Calculated properties

* RbCdYCl6 (P312): PBEsol ⟨ε$_∞$⟩ 2.753, long-wavelength refractive index n$_∞$ averaged over polarisation directions 1.659, optical anisotropy Δn (n$_e$ − n$_o$) -0.110
* Ru$_3$Sb (P6$_3$/mmc, no. 194): SevenNet-0 (machine-learned potential) mean atomic volume 15.7 Å3/atom
* Nb3WAl2 (P4/mmm): PBEsol mean atomic volume 16.4 Å3/atom
* LaPdPtY (Amm2, no. 38): r2SCAN calculated band-gap energy 0.00 eV
* MgNScY$_2$ (P4/mmm, no. 123): r2SCAN density of states within about 0.4 eV of the Fermi energy 0.608 states/eV per atom
* AsCd$_2$N$_3$Si$_2$ (C2, no. 5): HSE06 directionally averaged hole effective mass (harmonic mean) 0.655 m_e
* AsCsZn (P4/nmm, no. 129): BEEF-vdW B$_0$ 16 GPa
* NbPtRu$_2$ (C2/m, no. 12): r2SCAN mean atomic volume 14.8 Å3/atom
* LuTi2Ga4 (I4/mmm), +3.6% uniaxial strain along [001]: HSE06 lowest optical phonon frequency at Γ (imaginary shown as negative) 65.07 1/cm
* AlN$_2$Y (P3m1, no. 156): HSE06 calculated band-gap energy 2.86 eV
* As$_3$Sc$_4$Se (Cmmm, no. 65): r2SCAN density of states within about 0.2 eV of the Fermi energy 0.243 states/eV per atom
* As$_3$Ga$_5$PSb (R3m, no. 160): PET-OMat-S (machine-learned potential) G$_{Hill}$ 36.87 GPa, isotropic Young's modulus in the Voigt–Reuss–Hill (VRH) scheme 91.04 GPa, second-order elastic constant C$_{11}$ 110.4 GPa, second-order elastic constant C$_{12}$ 32.31 GPa, second-order elastic constant C$_{13}$ 26.61 GPa, second-order elastic constant C$_{33}$ 122.7 GPa
* HfMo$_2$Nb (P4/mmm, no. 123): OFR2 density of states within about 0.2 eV of the Fermi energy 1.118 states/eV per atom, mean magnitude of the group velocity on the Fermi surface 4.674 10⁵ m/s
* CuTi$_2$W (Fm$\bar{3}$m, no. 225): PBEsol second-order elastic constant C$_{44}$ 86.00 GPa, free-carrier plasma energy averaged over all directions 4.600 eV, direction-averaged resistivity scaling figure of merit (ρ$_{0λ}$) 9.308 10⁻¹⁶ Ω m², Poisson's ratio (Voigt–Reuss–Hill average) 0.326, aggregate compressional wave velocity V$_P$ 5.262 km s⁻¹, v$_t$ (polycrystal) 2.674 km s⁻¹
* rocksalt zirconium nitride, -1.5% biaxial strain in the (111) plane: LDA mean atomic volume 11.4 Å3/atom; vs lab value: unstrained ZrN (Fm-3m): volume = 11.99 Å³/atom (diffraction)
* BaCl$_2$O$_4$Sb$_2$Sr (Amm2, no. 38): HSE06 mean atomic volume 20.1 Å3/atom
* AsCaGeRu$_2$ (I4mm, no. 107): PBEsol B$_0$ 120 GPa
* LuScSe$_2$ (R$\bar{3}$m, no. 166): PBEsol (remark: without LO-TO splitting) highest-frequency Γ mode without LO–TO splitting 229 1/cm
* CaInGe (P3m1): BLYP calculated band-gap energy 0.00 eV
* GeSi$_2$Sn$_2$ (R3m, no. 160): r2SCAN formation energy per atom 0.12 eV/atom
* AgF$_6$NaTi (P312, no. 149): r2SCAN+D3(BJ)-ATM (remark: doubtful) directionally averaged hole effective mass (harmonic mean) 8.236 m_e
* BeS$_2$Zn (Pmn2$_1$, no. 31): PET-OMat-S+D3(BJ) (machine-learned potential) (remark: without LO-TO splitting) highest-frequency Γ mode without LO–TO splitting 599 1/cm
* Cs$_2$F$_6$MoNa (Fm$\bar{3}$m, no. 225): PBEsol mean atomic volume 17.0 Å3/atom
* Ti4CuZn (P4/mmm): PET-OMat-S (machine-learned potential) mean atomic volume 15.9 Å3/atom